crystal  symmetry  case  theory  calculated minimum direct band gap [eV]  observed
ZnHfN2  I-42d, tetragonal  -  GW (G0W0@HSE06)  3.936  -
BaAlBO3F2  P6_3/m, hexagonal  -  HSE03  8.235  BaAlBO3F2 (P-62c): optical gap 7.52 eV (UV absorption edge)
Ca4N2BrI  R-3m, rhombohedral  -  LDA  2.236  -
CsAuCdSe2  Cmme, orthorhombic  -0.75% isotropic strain within the (001) plane  MS2  2.294  -